First-principles data

DFT (PBEsol) predicts that Si3Ge3N8 (space group Pm) has a mean electronic relative permittivity of 4.712.
DFT (PBE) gives scandium aluminate (space group R32, no. 155) a mean electronic relative permittivity of 4.128.
DFT (PBEsol) gives YSc2InN4 (space group I-4m2, no. 119) (remark: doubtful) a mean electronic relative permittivity of 10.66.
DFT-LDA gives MgSn3O4 (space group I4mm) a mean electronic relative permittivity of 6.920 and a long-wavelength refractive index (mean over directions) of 2.631.
DFT (PBE) gives BaCaSn2O6 (space group Fm-3m) (remark: doubtful) a mean electronic relative permittivity of 4.657 and a long-wavelength refractive index (mean over directions) of 2.158.
DFT (PBE) gives ordered Al0.625In0.375P0.75As0.25 (space group C2, no. 5) a mean electronic relative permittivity of 9.557.
DFT (r2SCAN) gives cubic lithium sulfide a mean electronic relative permittivity of 3.630.
DFT (PBE) predicts that NaLiMgC2O6 (space group R3) has a mean electronic relative permittivity of 2.477, a long-wavelength refractive index (mean over directions) of 1.574 and a birefringence (extraordinary less ordinary index) of -0.166.
DFT (PBEsol) gives ScGa2N3 (space group Cmc2_1, no. 36) a mean electronic relative permittivity of 6.236 and a long-wavelength refractive index (mean over directions) of 2.497.
DFT (PBEsol) predicts that ordered Hf0.5Zr0.25Ti0.25O2 (space group I-4, no. 82) has a mean electronic relative permittivity of 5.574, a long-wavelength refractive index (mean over directions) of 2.361 and a birefringence (extraordinary less ordinary index) of -0.140.
DFT-LDA predicts that Sc2TiSiO7 (space group Cm, no. 8) has a mean electronic relative permittivity of 4.162.
DFT (PBEsol) gives alpha-quartz germania (space group P3_121, no. 152) a mean electronic relative permittivity of 3.176, a long-wavelength refractive index (mean over directions) of 1.782 and a birefringence (extraordinary less ordinary index) of 0.033. In experiments on it, the refractive index is 1.735 (quartz) and the size of the birefringence is 0.04 (hexagonal). In experiments on GeO2 (P42/mnm), the electronic permittivity is 4.1 (in the basal plane).
DFT (PBEsol) gives AlB2N3 (space group Cmc2_1, no. 36) a mean electronic relative permittivity of 4.756 and a long-wavelength refractive index (mean over directions) of 2.181.
DFT (PBEsol) gives NaSbN2 (space group I-42d) (remark: doubtful) a mean electronic relative permittivity of 5.643 and a long-wavelength refractive index (mean over directions) of 2.376.
DFT (PBE) predicts that Yb4S3O (space group Pm-3m, no. 221) has a mean electronic relative permittivity of 5.058, a long-wavelength refractive index (mean over directions) of 2.249 and a birefringence (extraordinary less ordinary index) of 0.000.
DFT (PBE) predicts that potassium triselenide (space group Cmc2_1, no. 36) (remark: doubtful) has a mean electronic relative permittivity of 6.681 and a long-wavelength refractive index (mean over directions) of 2.585.